Calculated properties

compound & space group & case & experimental value & theory & remark & result \\
\hline
Ag2CoSnS4 & I-4 & +0.5% biaxial strain in the (001) plane & - & DFT-r2SCAN & - & V/N 22.6 A^3/atom \\
ilmenite ZnSnO3 & - & uniaxial strain ε = -1% along [0001] & - & PBEsol+D3 & - & CBM effective mass 0.18 mₑ \\
MnRh2Se4 & C2/m & - & - & DFT-r2SCAN & - & formation energy -0.61 eV per atom \\
Ta2NbN3 & P-6 & biaxially strained by -0.75% in the (0001) plane & - & LAK & - & electronic density of states near the Fermi level (within about 0.2 eV) 0.084 states/eV per atom \\
Hf6VCrMn8 & I4/mmm & cell parameters taken from Ti6VCrMn8 & - & DFT-r2SCAN & doubtful & elastic modulus C13 177.6 GPa; elastic modulus C33 480.6 GPa; elastic modulus C44 83.27 GPa; largest single-site spin moment (m_max) 1.701 Bohr magnetons; ν (Hill average) 0.326; longitudinal wave velocity of the polycrystalline aggregate 5.602 km s⁻¹ \\
GeSeS & P2/m & - & - & MACE-MPA-0 (machine-learned potential) & - & V/N 24.0 A^3/atom \\
NbSn2Se6 & C2/m & under 2 GPa pressure & - & LAK & - & computed E_gap 0.00 eV \\
rock-salt RbF & - & uniaxial strain ε = -1% along [001] & unstrained RbF (Fm-3m): band gap 10.3 eV & HSE06@PBE & - & computed Eg^dir 7.981 eV \\
ordered Al0.5Ga0.5N & P3m1 & uniaxial strain ε = -2.4% along [0001] & - & GW (G0W0 from PBE) & - & computed Eg^dir 4.416 eV \\
PdAg2Se & Cmcm & - & - & DFT-HSE06 & doubtful: it includes the strain energy of another functional's geometry & formation energy -0.26 eV per atom \\
CsAuBr2I & I4/mmm & - & - & GAM & - & V/N 42.2 A^3/atom \\
ordered W0.75Mo0.25O3 & I4mm & under 6 GPa pressure & - & DFT-HSE06 & doubtful & harmonic mean of the directional hole effective masses 1.506 mₑ \\